Simulation summary

orthorhombic VMnIrAu (#47); r2SCAN+rVV10 (remark: doubtful); net moment: 0.46 μB/atom
tetragonal UPd₂Si₂ (#139), +1.2% (001) biaxial strain; DFT (LDA) (remark: doubtful: the result may have an error that comes from the set-up or the analysis); largest spin moment on one atom: 1.782 μB; vs observed: unstrained UPd2Si2 (I4/mmm): ordered moment 1.96 μB (powder, for U, 4.2 K, neutron diffraction)